orthorhombic Fe7NiB4 (Amm2, no. 38), external pressure of 10 GPa by PET-OMat-S (machine-learned potential) => volume 9 Å³/atom
rhombohedral Au2SbCl (R3m, no. 160) by PBEsol => volume 25 Å³/atom
BaSrZr2O6 (P4/mmm), -1% biaxial strain in the (001) plane by PBEsol => volume 14 Å³/atom
monoclinic Ti4CN3 (C2/m, no. 12), +0.8% strain applied along the [100] axis by PBEsol => volume 9 Å³/atom
monoclinic Cd2Zn4S3Te3 (Cm, no. 8) by r²SCAN => volume 26 Å³/atom
rhombohedral CaAl2ZrO6 (R32, no. 155) by MACE-MPA-0 (machine-learned potential) => volume 10 Å³/atom
zinc-blende Si0.5Ge0.5, biaxial ε∥ = +3.6%, (110) plane by GFN1-xTB (tight binding) => volume 24 Å³/atom
tetragonal Ni6InAs (P4/mmm, no. 123), biaxial ε∥ = -1.2%, (100) plane by MACE-MPA-0 (machine-learned potential) => volume 12 Å³/atom
monoclinic PtPdNi2Si4 (Pm, no. 6), biaxial ε∥ = +1%, (010) plane by PBEsol => volume 13 Å³/atom
trigonal Li2CuN (P3m1, no. 156) by PET-MAD-S 1.6 (machine-learned potential) => volume 11 Å³/atom
monoclinic PtNi3GeSi3 (Pm, no. 6), +3% strain applied along the [001] axis by r²SCAN => volume 13 Å³/atom
SiO2 (I4/mmm), -1% uniaxial strain along [100] by non-SCC DFTB (tight binding) => volume 17 Å³/atom; vs experiment: unstrained SiO2 (P3221): volume 12.56 Å³/atom (298 K, diffraction)